Computed values

Measurements on WSSe (alloy, P63/mmc) find an optical gap of 1.77 eV (1 layer, micro-photoluminescence peak). Calculations on WSSe (space group R3m, #160) (under biaxial strain of +1.5% in the (0001) plane, other dimensions fixed) with B3LYP yield a calculated lowest direct bandgap of 2.466 eV.

With GGA-PBEsol, we obtain for Li4BaAs2 (space group R-3m, #166) an a-axis length of 4.439 Å, a cell length c of 24.72 Å, a crystal density of 3.719 g/cm^3 and a nearest-neighbor distance averaged over all atoms of 2.703 Å.

With r²SCAN, we obtain for NbMoSi4 (space group C2/m, #12) (pressure: 4.5 GPa) a d_max from Nb to its first coordination shell of 2.654 Å and a relative volume variation of -2.168 %.

With GGA-PBEsol, we obtain for LaHgAsO (space group P4/nmm) a lowest optical phonon frequency at Γ (imaginary shown as negative) of 36.93 cm⁻¹.

Calculations on GaAl3P3Sb (space group Amm2) with GGA-PBEsol yield an effective mass of electrons of 0.30 m_0.

Calculations on CaSrMgMoO6 (space group F-43m) with GGA-PBEsol yield a lowest optical phonon frequency at Γ (imaginary shown as negative) of -186.5 cm⁻¹, a ⟨ε_∞⟩ of 4.997, a polarization-averaged long-wavelength refractive index of 2.235 and a refractive index difference n_e − n_o of 0.000.

With GAM, we obtain for ZnCrF6 (space group R-3, #148) (+2.4% [0001] uniaxial strain) a net magnetic moment μ of 0.25 μ_B/atom.

Calculations on TiTaAl2 (space group Cmmm, #65) with HSE yield a calculated E_g of 0.00 eV.

With GFN1-xTB (tight binding), we obtain for Ga2AlP2As (space group Imm2) (+1% biaxial strain in the (010) plane) an energy relative to the unstrained structure of 1.828 meV atom⁻¹ and an avg. in-plane stress (+ = tension) of 1.302 GPa.

With RPA@r2SCAN, we obtain for PdRh3 (space group P-6m2, #187) an enthalpy of formation of 0.06 eV per atom.

With PBEsol+DMFT, we obtain for 3R-MoSSe (space group R3m, #160) (pressure: 2 GPa) a largest lasting magnetic moment of any d shell in the paramagnetic regime of 0.000 μ_B and a highest instantaneous on-site magnetic moment of the d electrons of 1.739 μ_B.

With r²SCAN, we obtain for MgHgSiGeP4 (space group I-4, #82) an enthalpy of formation of -0.27 eV per atom.

Calculations on Sr2TiAlO6 (space group Fm-3m, #225) with r²SCAN yield an enthalpy of formation of -3.17 eV per atom.

With HSE, we obtain for Ru5NiAl6 (space group P4/mmm, #123) an average DOS within approximately ±0.4 eV of the Fermi level of 0.512 states/eV per atom.

With PBEsol+DMFT, we obtain for copper(II) metavanadate (space group P-1, #2) (+1% uniaxial deformation along [001], cell otherwise fixed) a largest lasting magnetic moment of any d shell in the paramagnetic regime of 0.808 μ_B and a highest instantaneous on-site magnetic moment of the d electrons of 0.935 μ_B.

Calculations on MgLaPdSi2 (space group I-4m2) with HSE yield a calculated E_g of 0.00 eV.